First-principles data

PdNi2Al (P4/mmm, tetragonal) (at 7.5 GPa) was studied in DFT-HSE06, where its volume equals 12 Å³/atom.
Hf3S2Se3Te (P3m1, trigonal) (biaxially strained by -2.4% in the (0001) plane) was studied in r²SCAN+D3(BJ), where its density of states within about 0.2 eV of the Fermi level equals 0.165 states/eV per atom, its energy relative to the unstrained cell equals 12.87 meV/atom and its mean in-plane stress, positive in tension equals -3.344 GPa.
As measured, InGaZnO4 (R-3m) has a band gap of 3.27 eV (powder, optical gap). InGaZnO4 (R3m, rhombohedral) was studied in GW (G₀W₀@r²SCAN), where its theoretical smallest direct gap equals 3.160 eV.
Within HSE12s, wolframite-type ScTaO4 (P2/c) (+0.75% biaxial strain in the (010) plane) is found to have a theoretical band gap of 6.1 eV.
MgCdZnTe3 (P63mc) was studied in DFT-PBEsol (remark: doubtful), where its static dielectric constant equals 10.
SnCdS2 (Pmmm, orthorhombic) was studied in optB88-vdW (remark: doubtful: it includes the strain energy of another functional's geometry), where its formation energy equals -0.7 eV/atom.
Li2PdF3Cl (Amm2, orthorhombic) was studied in DFT-HSE06, where its theoretical smallest direct gap equals 2.368 eV.
ZnGeSe2 (P3m1) was studied in DFT-HSE06, where its theoretical band gap equals 1.7 eV.
Cd2ZnSeTeS (Cc, monoclinic) was studied in r²SCAN+D4 (remark: doubtful: it includes the strain energy of another functional's geometry), where its energy of mixing from Cd2ZnSeTe2 and Cd2ZnSeS2 in the Cmc21 structure equals 7.825 meV/atom.
CdGe2ZnO4 (Pm) was studied in DFT (LDA) (remark: doubtful: it relaxed to a cell whose proportions differ from the given one's by over 8%), where its hole mass (harmonic mean over directions) equals 1.004 m_e and its highest zone-centre vibration of the computed cell equals 662.5 cm⁻¹.
Ta2NbCo6Ga3 (Immm, orthorhombic) was studied in MACE-MPA-0 (machine-learned potential), where its volume equals 13 Å³/atom.
Y2C3N6 (C2/m, monoclinic) (biaxially strained by -4.5% in the (001) plane) was studied in DFT-HSE06, where its lattice constant a equals 13.65 Å, its lattice constant b equals 3.621 Å, its lattice constant c equals 5.278 Å, its density equals 3.803 g/cm³, its mean distance to the nearest neighbour equals 1.417 Å and its shortest distance from C to its first shell of neighbours equals 1.196 Å.
Sn3SiGe4 (Cm) (at 1.5 GPa) was studied in DFT-PBEsol, where its volume equals 26 Å³/atom.
Within PBE0, MnBeZn2O4 (I-42m, tetragonal) (in the MgBeZn2O4 lattice) is found to have a theoretical band gap of 2.9 eV.
Experiment gives unstrained SnSe (Fm-3m) a volume of 27.27 Å³/atom (diffraction). rocksalt SnSe (Fm-3m, cubic) (uniaxial strain ∥ [111]: -4.5%) was studied in DFT-HSE06, where its volume equals 27 Å³/atom.
WPtCu (P4/nmm, tetragonal) (biaxially strained by -2% in the (110) plane) was studied in DFT-r2SCAN, where its lowest optical phonon at the zone centre (negative if imaginary) equals 51.48 cm⁻¹.